Calculated properties

| crystal | space group | system | experimental value | functional | remark | E$_{form}$ [eV per atom] |
|---|---|---|---|---|---|---|
| orthorhombic CuAgPtNiAl$_4$ | Pmmm | - | - | rMS-RPBEl | doubtful: it includes the strain energy of another functional's geometry | -0.5 |
| monoclinic Ti$_3$Si$_4$ | C2/m | - | - | r2SCAN | - | -0.3 |
| pyrite-type SiO2 | Pa-3 | - | SiO2 (phase not stated): formation enthalpy = -910.9 kJ/mol, or -3.147 eV/atom (298.15 K, solid) | LDA | doubtful: it includes the strain energy of another functional's geometry | -2.9 |
| tetragonal Sr$_2$Mn$_2$OSe$_2$F$_2$ | I4/mmm | ferromagnetic | - | PBEsol | - | -2.1 |
| hexagonal Sc$_2$Co$_3$Al | P6$_3$/mmc | - | - | LDA | doubtful: it includes the strain energy of another functional's geometry | -0.5 |
| monoclinic In$_3$SnBi | P2$_1$/m | - | - | MACE-MPA-0 (machine-learned potential) | doubtful: it relaxed to a cell whose proportions differ from the given one's by over 8% | 0.0 |
| trigonal Zr$_2$PtS$_2$Se$_4$ | P3m1 | - | - | LDA | doubtful: it includes the strain energy of another functional's geometry | -1.1 |
| PuSb | Fm-3m | - | formation enthalpy = -150 kJ/mol (298 K) | PBEsol | doubtful | -0.7 |
| monoclinic InGeBi | Cm | - | - | AM05 | doubtful: it includes the strain energy of another functional's geometry | 0.1 |
| trigonal WMo$_2$VSe$_8$ | P3m1 | - | - | HSE06+D3(BJ) | - | -0.8 |
| orthorhombic Nb$_2$Co$_3$Al | Cmmm | - | - | MACE-MPA-0 (machine-learned potential) | - | -0.2 |
| monoclinic Ag$_2$As$_2$SeS | Pc | - | - | LDA | doubtful: it includes the strain energy of another functional's geometry | 0.0 |
| rhombohedral Ru$_2$RhNi$_2$Pt$_5$ | R$\bar{3}$m | - | - | PBEsol | - | 0.2 |
| rhombohedral Ca$_4$P$_2$ClI | R$\bar{3}$m | - | - | BLYP | - | -1.8 |
| orthorhombic MgCdZn$_2$O$_4$ | Pmm2 | - | - | r2SCAN | - | -1.8 |
| orthorhombic SeOH$_2$ | Pca2$_1$ | - | - | revTPSS | doubtful: it includes the strain energy of another functional's geometry | -0.3 |
| hexagonal Sb$_3$Te$_3$O | P6$_3$/m | - | - | r2SCAN | - | -0.3 |
| rhombohedral Cd$_3$Hg$_2$SSe$_4$ | R3m | - | - | PET-MAD-S 1.6 (machine-learned potential) | - | -0.6 |
| cubic Ir$_7$Sn | Fm$\bar{3}$m | - | - | SevenNet-0 (machine-learned potential) | - | 0.0 |
| rhombohedral Sc$_4$CoCu$_2$Ga | R$\bar{3}$m | - | - | OFR2 | doubtful: it includes the strain energy of another functional's geometry | -0.4 |
| cubic ReGe | P2$_1$3 | - | - | rMS-RPBEl | doubtful: it includes the strain energy of another functional's geometry | 0.1 |
| NaBe4P3 | R-3m | - | - | SCAN+rVV10 | - | -0.4 |
| tetragonal Hf$_2$Rh | I4/mmm | - | Hf2Rh (Fd-3m): formation enthalpy = -201 kJ/mol (give or take 0.016) | BEEF-vdW | - | -0.6 |
| rhombohedral Ge$_3$Sc$_2$Se$_3$Te$_3$ | R3m | - | - | SCAN+rVV10 | doubtful: it includes the strain energy of another functional's geometry | -0.7 |